Calculated properties

BaTiF6 in Fm-3m / r²SCAN+rVV10+SOC / E_f: -3.91 eV atom⁻¹
K2Ba2BiSb in P-4m2, -1.5% biaxial strain in the (100) plane / CHGNet 0.3.0+D3(BJ) (machine-learned potential) / cell volume per atom: 45.8 Å^3/atom
Ta2TiSi2C5 in P3m1, -1.5% biaxial strain in the (11-20) plane / DFT-HSE06 / DOS near EF (about ±0.2 eV): 0.155 states/eV per atom / strain energy: 6.988 meV per atom / mean in-plane stress σ∥ (positive = tensile): -6.142 GPa
IrCu3 in I4/mmm / DFT-PBEsol / elastic Debye temperature θD: 320.2 K
Ag2InGaS4 in I-4 / AM05 / calculated Eg: 0.90 eV
orthorhombic Cr4NbTaC4N2 in Imm2 / DFT-PBEsol / longitudinal acoustic velocity (polycrystalline average): 8.732 km s⁻¹ / shear sound speed (polycrystalline): 5.189 km s⁻¹ / elastic Debye temperature θD: 821.9 K
cubic InBa2PO6 in Fm-3m, +2.25% equibiaxial strain in (001) / DFT-PBEsol / lowest zone-center optical phonon frequency (negative if imaginary): 107.8 1/cm
hexagonal Ru6TaW in P-6m2 / GAM / calculated Eg: 0.00 eV
Pt3Sn2S2 in R-3m / WC / calculated Eg: 0.00 eV
trigonal Mg2SrN2 in P-3m1 / DFT-r2SCAN / length of lattice vector a: 3.610 Å / c-axis lattice parameter: 6.348 Å / mass per unit volume: 3.807 g cm⁻³ / average nearest-neighbor distance: 2.276 Å / average distance from Sr to its 6 nearest neighbors: 2.744 Å; vs expt.: a = 3.622, c = 6.359 Å
SrPtZn in P4/nmm / PET-MAD-S 1.6 (machine-learned potential) / bulk modulus B: 56 GPa
tetragonal Cu2SrO2 in I41/amd / DFT-PBEsol / cell volume per atom: 14.4 Å^3/atom
trigonal Mg2SSe in P3m1 / PET-OMat-S (machine-learned potential) / κl,avg (300 K): 15.67 W/mK / κL (⊥ c, 300 K): 16.87 W/mK / phonon thermal conductivity along the c-axis at 300 K: 13.26 W/mK / average lattice thermal conductivity of the isotopically pure crystal at 300 K: 16.60 W/mK
orthorhombic GaAl3N2Bi2 in Cmm2 / DFT-r2SCAN (remark: without LO-TO splitting) / maximum zone-center phonon frequency (no LO-TO splitting): 762 1/cm
HgZnO2 in I-42d / DFT-PBEsol / lowest zone-center optical phonon frequency (negative if imaginary): 20.15 1/cm
trigonal IrLiRb2I6 in P-3m1 / DFT-PBEsol / E_f: -1.06 eV atom⁻¹
tetragonal AlTiC2 in P4/mmm / DFT-PBEsol (remark: without LO-TO splitting) / maximum zone-center phonon frequency (no LO-TO splitting): 599 1/cm
rhombohedral GaInN2 in R3m / PET-MAD-S 1.6 (machine-learned potential) / cell volume per atom: 13.5 Å^3/atom
3R-CuYO2, (0001)-plane biaxial strain: +2.4%, cell clamped out of plane / PET-OMAD-S+D3(BJ) (machine-learned potential) / strain energy: 13.26 meV per atom / mean in-plane stress σ∥ (positive = tensile): 5.678 GPa
tetragonal ZnMoNb2 in P4/mmm, -2.25% [110] uniaxial strain / BEEF-vdW / cell volume per atom: 16.6 Å^3/atom
trigonal AlIn5N3P3 in P3m1 / MS-B86bl / E_f: 0.02 eV atom⁻¹
Si4GeSn3 in R3 / DFT-PBEsol / DOS near EF (about ±0.2 eV): 0.297 states/eV per atom / shear modulus (VRH average): 31.58 GPa / Hill Young's modulus EH: 76.13 GPa / elastic stiffness coefficient c11: 81.79 GPa / elastic stiffness coefficient c12: 21.87 GPa / elastic stiffness coefficient c13: 22.04 GPa
orthorhombic AlGa2AuIr2Ti3 in Amm2 / DFT (LDA) (remark: doubtful: it includes the strain energy of another functional's geometry) / E_f: -0.72 eV atom⁻¹
Sc2HfIn3 in P4/mmm / PET-OMAD-S (machine-learned potential) / E_f: -0.40 eV atom⁻¹